Mg7CdWO4(SO4)7 [Cm, #8]; r²SCAN0; density ρ 3.65 g/cc; formation energy with respect to competing phases 21 meV/atom
LiBe<sub>2</sub>GaSe<sub>4</sub> [I-4, tetragonal]; r²SCAN; modulus of elasticity in shear 36 GPa; modulus of elasticity 90 GPa
BaCo<sub>2</sub>F<sub>6</sub> [Fm-3m, cubic]; HSE06; E<sub>form</sub> -3.00 eV atom⁻¹
ordered FeGa<sub>2.5</sub>Al<sub>0.5</sub> [C2/m, monoclinic]; HSE06; theoretical E<sub>g</sub> 0.95 eV
HfNiSn [P4<sub>2</sub>/mmc, tetragonal]; r²SCAN; magnetic moment per atom 0.00 μ_B/atom
GaTiV<sub>2</sub>N<sub>2</sub> [P6<sub>3</sub>/mmc, hexagonal]; r²SCAN; weighted surface energy γ̄ (Wulff shape) 1.97 J m-2; percentage area of the main crystallographic form in the equilibrium habit 37 %; equilibrium morphology flatness 1; elongation of the equilibrium crystal habit 1.52; sphericity (Wulff construction) 0.90; nanoparticle formation energy (size 5 nm) -1.068 eV atom⁻¹
RaAg<sub>2</sub>SnS<sub>4</sub> [P3<sub>1</sub>21, trigonal]; r²SCAN; atomic volume 26.8 Å³/atom
FeIn<sub>2</sub>SnO<sub>6</sub> [Ibca, orthorhombic]; r²SCAN+U; bulk modulus K 168 GPa
TcB3O8 [P21]; r²SCAN+rVV10; atomic volume 12.1 Å³/atom
HfTi<sub>4</sub>C<sub>4</sub>N [R-3m, rhombohedral]; r²SCAN; modulus of elasticity in shear 200 GPa; modulus of elasticity 479 GPa; vs experiment: HfTi4C4N (alloy, Fm-3m): Young's modulus 460 GPa (sound velocity)
Y<sub>2</sub>S<sub>3</sub> [Fddd, orthorhombic], ISPIN = 1; r²SCAN; theoretical E<sub>g</sub> 2.18 eV; vs experiment: Y2S3 (monoclinic, P21/m): band gap 2.58 eV
Na<sub>2</sub>Sc<sub>2</sub>Hg<sub>3</sub> [I4/mmm, tetragonal]; r²SCAN+rVV10; bulk modulus K 27 GPa